Calculated properties

| formula | symmetry | case | theory | volume [A^3/atom] | experiment |
|---|---|---|---|---|---|
| thallium bismuth disulfide | #166 | at 1.5 gigapascals | r2SCAN meta-GGA | 26.5 | TlBiS2 (R-3m) at ambient pressure: volume = 26.59 Å³/atom (295 K, diffraction) |
| nickel disilicide | #139 | - | DFT-LDA | 12.1 | NiSi2 (Fm-3m): volume = 13.17 Å³/atom (diffraction) |